{"formula": "Al", "sg": "P6/mmm", "lab value": "Al (Fm-3m): volume 16.41 Å³/atom (diffraction)", "xc": "DFT (LDA)", "volume per atom [Å³/atom]": 18}
{"formula": "LaCoZn₃", "sg": "Pm3̄m", "case": "at 15 GPa", "xc": "SCAN", "DOS near E_F (about ±0.2 eV) [states/eV per atom]": 0.550}
{"formula": "ordered Mg₃PdAl₀.₅Ga₀.₅", "sg": "Pmm2", "case": "-0.5% uniaxial strain along [010]", "xc": "HSE12s", "remark": "doubtful", "energy relative to the unstrained structure [meV/atom]": 0.187}
{"formula": "NbNi₄Co", "sg": "F4̄3m", "xc": "DFT-HSE06", "calculated energy gap [eV]": 0.0}
{"formula": "Fe₃Al₅", "sg": "Cmmm", "xc": "BEEF-vdW", "remark": "doubtful", "magnetic moment per atom [μB/atom]": 0.1}
{"formula": "Ag4Sn", "sg": "C2/m", "case": "+3.6% biaxial strain in the (100) plane", "xc": "MACE-MPA-0 (machine-learned potential)", "remark": "doubtful", "energy relative to the unstrained structure [meV/atom]": 6.714, "half-trace of the in-plane stress tensor (compression negative) [GPa]": 1.347}
{"formula": "Al₄PAsBiSb", "sg": "Pm", "xc": "DFT-r2SCAN", "heat of formation [eV/atom]": -0.3}
{"formula": "PbMg₂Cl₆", "sg": "P3̄1m", "xc": "DFT-r2SCAN", "heat of formation [eV/atom]": -1.9}
{"formula": "TaGe₂", "sg": "Pnma", "xc": "DFT-PBEsol", "R at 589 nm [%]": 41.03, "real part of the complex refractive index at 589 nm": 4.029, "real part of the complex refractive index at 193 nm": 1.634, "optical extinction coefficient at a wavelength of 193 nm": 3.279}
{"formula": "Pt₃Ni₄Cu", "sg": "I4/mmm", "case": "at 10 GPa", "xc": "DFT-PBEsol", "relative change in volume ΔV/V_0 [%]": -3.907}
{"formula": "SnMoSe₄", "sg": "Cm", "xc": "vdW-DF-cx", "remark": "doubtful: it includes the strain energy of another functional's geometry", "heat of formation [eV/atom]": -0.3}
{"formula": "In₂Al₅As₄P₃", "sg": "R3m", "xc": "DFT-HSE06", "calculated energy gap [eV]": 1.5}